Computed values

Al2In3P4Sb (R3m) by HSE06 → volume 25.1 Å³ per atom
rhombohedral WNb2B6 (R-3m) by PBEsol → volume 8.9 Å³ per atom
LiGaO2 (I41/amd) by r2SCAN → volume 8.7 Å³ per atom; vs measured: LiGaO2 (Pna21): volume 10.75 Å³/atom (diffraction)
tetragonal Al2Co3Mg (P4/mmm) by SCAN → volume 11.8 Å³ per atom
Cs2TlInI4 (P2/m) by LDA → volume 44.6 Å³ per atom
orthorhombic Sn2AgMgSr (F222) by LDA → volume 25.0 Å³ per atom
orthorhombic NbKO3 (Amm2), -1.6% (010) biaxial strain by r2SCAN+D3(BJ)-ATM → volume 12.6 Å³ per atom; vs measured: unstrained NbKO3 (Amm2): volume 12.94 Å³/atom (diffraction)
trigonal MoZr2 (P-3m1) by PBEsol → volume 19.2 Å³ per atom